Relaxed structures from a DFT study of Rh on Ga's site in ZnInGaO4 (R3m)

They can include metastable forms and reference structures, such as a clean host or a free molecule. Learned potentials proposed many of the starting structures, and made any amorphous part.

A periodic cell (Ga8In9O36RhZn9, charge -1, atomic moments summing to 1 μB), relaxed in r2SCAN with forces of up to 0.18 eV/Å left:
63
Lattice="-4.966 -8.6013 0 4.966 -8.6013 0 -1.6553 -4.7785 8.5883" pbc="T T T"
Zn -3.309 -11.464 0.015
Zn -1.656 -8.607 0.013
Zn 0.053 -11.507 0.17
O -0.069 -15.285 0.512
O -1.679 -12.46 0.522
O 1.806 -12.489 0.508
O 0.02 -9.526 0.518
O 3.279 -9.478 0.502
O -1.648 -6.684 0.538
O 1.62 -6.671 0.539
O 0.002 -3.835 0.536
O -3.328 -9.545 0.556
O -0.022 -17.201 2.497
Ga -0.121 -15.332 2.539
O 1.544 -14.646 2.529
O -1.704 -14.333 2.505
Rh 2.076 -12.736 2.485
Ga -1.675 -12.407 2.51
O -3.335 -11.467 2.498
O -0.148 -11.387 2.462
O 3.459 -11.252 2.495
Ga -3.322 -9.553 2.525
Ga -0.02 -9.557 2.51
Ga 3.278 -9.462 2.531
O -1.662 -8.592 2.497
O 1.628 -8.565 2.504
Ga -1.648 -6.675 2.516
Ga 1.636 -6.681 2.537
O 0.03 -5.748 2.536
Ga -0.044 -3.825 2.513
O -1.673 -18.086 4.522
O -3.3 -15.299 4.52
O -0.073 -15.307 4.527
O -1.677 -12.462 4.476
O 1.77 -12.483 4.454
O -4.955 -12.431 4.475
O -3.33 -9.543 4.475
O 0.021 -9.523 4.478
O -1.64 -6.697 4.481
In 0.013 -11.476 5.406
In 1.654 -14.358 5.545
In -3.304 -11.47 5.528
In 3.329 -11.452 5.527
In -1.649 -8.606 5.537
In 0 -5.732 5.548
In -0.018 -17.189 5.606
In -1.67 -14.348 5.629
In 1.659 -8.586 5.627
O -3.327 -13.362 6.629
O 0.018 -13.336 6.56
O 1.629 -10.551 6.561
O -4.963 -10.524 6.605
O -1.646 -10.52 6.565
O -3.296 -7.64 6.609
O -0.019 -7.637 6.631
O -1.646 -4.78 6.597
O -1.65 -16.251 6.731
Zn -0.023 -13.329 8.531
Zn -1.67 -10.503 8.533
Zn 1.599 -10.522 8.531
Zn 3.303 -13.364 8.556
Zn -5 -10.59 8.567
Zn -3.252 -7.563 8.582
